orthorhombic chromium niobate (space group Cmmm, #65); r2SCAN (remark: doubtful: so small a gap may close between the k-points); calculated bandgap energy: 0.05 eV [expt.: CrNbO4 (alloy, P42/mnm): band gap = 2.39 eV (UV-vis diffuse reflectance)]
alpha-silicon nitride, +1.5% biaxial strain parallel to (0001); GFN1-xTB (tight binding); calculated bandgap energy: 4.82 eV [expt.: unstrained Si3N4 (P31c): optical gap = 5.6 eV (powder, diffuse reflectance edge)]